Experiment gives bulk BaF2 (Fm-3m) a band gap of 10.5 eV. We ran HSE06 on the (111) facet of cubic BaF2 (3.6 Å film) and found that its calculated bandgap is 7.33 eV.

When the (001) facet of orthorhombic W2C (space group Pbcn, No. 60) (7.8 Å film) is calculated with r2SCAN, the density of states within about 0.2 eV of the Fermi energy is 0.562 states/eV per atom.

Experiment gives MnTe2 (Pa-3) a formation enthalpy of -30 kcal/mol, or -0.434 eV/atom (298 K). We ran PBE on cubic MnTe2 (space group Fd-3m, No. 227) and found that its ΔE_f is -0.22 eV/atom.

We ran HSE06 on a nanosheet of monoclinic SnGeS3 (space group P21/c, No. 14) (2 layers) and found that its E_vac − E_VBM is 5.97 eV.

We ran r2SCAN on Mn_{Sc} (site 3 of 3) in orthorhombic ordered In0.25Sc0.75N (space group Pmm2, No. 25) (under +2% of biaxial strain in the (001) plane ({10-10} on the underlying hexagonal axes), 1 in 12) and found that its cell spin magnetic moment is 4 μB and its maximum atom-resolved spin moment is 3.372 μB.

When monoclinic ZrMoSe4 (space group Cm, No. 8) is calculated with PBE+D3(BJ), the average volume per atom is 21.4 Å^3/atom.

When a sheet of ZrTiSe3Te (space group Pm) (5 layers) is calculated with optB86b-vdW (remark: doubtful: differences from other cells or methods may come from unequal k-meshes, smearings or other settings), the density of states within about 0.2 eV of the Fermi energy is 0.276 states/eV per atom.

We ran PBE on NbAs2 (space group I4/mmm) and found that its density of states within about 0.4 eV of the Fermi energy is 0.496 states/eV per atom.

When the (100) facet of orthorhombic TiSi (space group Cmmm, No. 65) (5.5 Å film) is calculated with LDA (VWN), the density of states within about 0.2 eV of the Fermi energy is 0.966 states/eV per atom.

In the lab, YCrO3 (Pnma) shows an ordered moment of 3 μB (orthorhombic perovskite, for Cr, neutron diffraction). When orthorhombic YCrO3 is calculated with LDA (remark: not the ground state), the maximum atom-resolved spin moment is 2.902 μB.

When the (11-20) facet of rhombohedral ordered Ga0.5Al0.5P (space group R3m, No. 160) (3.9 Å film) is calculated with HSE06@PBE, the E_vac − E_VBM is 6.29 eV.

Measurements on MgZn2O3 (alloy, P63mc) find a band gap of 3.99 eV (film, optical transmission). When neutral Zn_{Mg} in hexagonal MgZn2O3 (space group P63mc, No. 186) (48-atom cell) is calculated with B3LYP, the calculated largest spacing between adjacent energy levels near the Fermi level is 3.466 eV and the calculated HOMO-LUMO energy gap ΔE_HL is 3.466 eV.

We ran r2SCANh+D4 on the (100) facet of α-CdSO4 (space group Pmn21, No. 31) (16.3 Å film) and found that its E_vac − E_VBM is 8.61 eV.

We ran LDA on Te_{P} in trigonal MoP (space group P3m1, No. 156) (1 in 18) (remark: doubtful: it includes the strain energy of another functional's geometry) and found that its energy of substitution is 3.49 eV.

We ran PBEsol on rhombohedral ordered Mg0.5Zn0.5Ga0.5Al1.5O4 (space group R3m, No. 160) (remark: doubtful) and found that its hole effective mass m_h* harmonically averaged over directions is 1.285 m_e.

We ran HSE03 on B substituting for C in a sheet of C (5.56% B) and found that its calculated HOMO-LUMO energy gap ΔE_HL is 0.000 eV.

In experiments on the (110) surface of Mo (Im-3m), the work function is 4.95 eV ((110) face). When the (110) facet of cubic Mo (space group Im-3m, No. 229) (6.6 Å film) is calculated with optB88-vdW, the work function Φ is 4.94 eV.

When a neutral S vacancy in a sheet of Hf3S2Se2Te2 (27-atom cell) is calculated with PBEsol, the work function Φ is 4.71 eV.

We ran rVV10 on a neutral Se vacancy (site 3 of 6) in WZr3S2Se6 (space group P3m1) (36-atom cell, from the pure elements) and found that its formation energy is 2.29 eV.

When orthorhombic ordered Sn0.1875Si0.1875Ge0.625 (space group Imm2, No. 44) is calculated with PBE, the mean separation ⟨d⟩ between silicon and its 4 closest neighbors is 2.499 Å.

When the (110) facet of zinc-blende MgSe (10.5 Å film) is calculated with HSE06@PBE, the E_vac − E_CBM is 3.13 eV.

When CsKNaScF6 (space group Pmmm) is calculated with PBE (remark: doubtful: the cell and its end members may not have kept one structure), the alloy formation enthalpy from the P4/mmm parent compounds K2NaScF6 and Cs2NaScF6 is 2.647 meV per atom.

When cubic BeAlCo2 (space group Fm-3m, No. 225) is calculated with PW91, the calculated bandgap is 0.00 eV.

Experimentally, bulk InSb (cubic, F-43m) has a band gap of 0.18 eV (300 K). When the (110) facet of zinc-blende InSb (space group F-43m, No. 216) (9.2 Å film) is calculated with PBEsol, the calculated smallest valence-to-conduction band gap at the same k-point is 0.826 eV.

When a nanosheet of trigonal WSSe (space group P-3m1, No. 164) (1 layer) is calculated with GLLB-SC, the average electron effective mass is 0.35 m_e.

We ran PBE+D3(BJ) on monoclinic ordered W0.5Mo0.5Te2 (space group Pm, No. 6) and found that its length of lattice vector a is 6.291 Å, its length of lattice vector b is 3.475 Å, its unit cell dimension c is 13.35 Å, its density is 9.011 g/cm^3, its mean NN distance is 2.732 Å and its conventional unit cell angle β is 93.89 degrees.

We ran PET-MAD-S 1.6+D3(BJ) (machine-learned potential) on monoclinic In6TeSe2S3 (space group Cm, No. 8) and found that its bulk modulus B is 29 GPa.

When orthorhombic Ta5NbN6 (space group Pmm2, No. 25) is calculated with r2SCAN+rVV10, the density of states within about 0.4 eV of the Fermi energy is 0.050 states/eV per atom.

We ran PBE on the (11-20) facet of trigonal Si3C (space group P3m1, No. 156) (5.1 Å film) and found that its mean NN distance is 1.979 Å, its film thickness (nucleus to nucleus) is 4.380 Å and its minimum interatomic distance is 1.804 Å.

When the (110) facet of tetragonal ordered PbSe0.2Te0.8 (space group I4/mmm, No. 139) (6.4 Å film) is calculated with PBE, the calculated smallest valence-to-conduction band gap at the same k-point is 0.857 eV.

Measurements on KF (Fm-3m) find an ionisation energy of 10.44 eV (photoelectric threshold). When the (001) surface of KF (space group Fm-3m) (10.6 Å film) is calculated with r2SCAN, the E_vac − E_VBM is 6.37 eV.

We ran PBE on the (010) facet of orthorhombic TiPdSi2 (space group Pmn21, No. 31) (17.2 Å film) (remark: doubtful: it includes the strain energy of another functional's geometry) and found that its specific surface energy is 0.83 J m-2.